Simulation summary

monoclinic Zn3Cd3SSe5 (space group No. 8) was studied in PBEsol, where its mean atomic volume equals 24.5 Å³/atom.

trigonal Al2SeS (space group No. 164) was studied in rev-vdW-DF2, where its mean atomic volume equals 23.5 Å³/atom.

CsCl-type MnNi was studied in PBEsol, where its mean atomic volume equals 11.8 Å³/atom. Measurements on MnNi (Pm-3m) find a volume of 13.23 Å³/atom (diffraction).

hexagonal NpF3 (space group No. 176) was studied in HISS, where its mean atomic volume equals 16.2 Å³/atom.

Within LDA, TiSnPtS6 (space group R3) (+1% biaxial strain in the (0001) plane) (remark: doubtful: it relaxed to a cell whose proportions differ from the given one's by over 8%) is found to have a mean atomic volume of 19.6 Å³/atom.

Within HSE06, Sr4ZnCdSi4O2S12 (space group P-4) (+2% uniaxial strain along [100]) is found to have a mean atomic volume of 23.3 Å³/atom.

trigonal GaSc2F9 (space group No. 164) (-2.4% uniaxial deformation along [0001]) was studied in HSE06, where its mean atomic volume equals 15.4 Å³/atom.

tetragonal SnNiRu2 (space group No. 123) was studied in PBEsol, where its mean atomic volume equals 14.1 Å³/atom.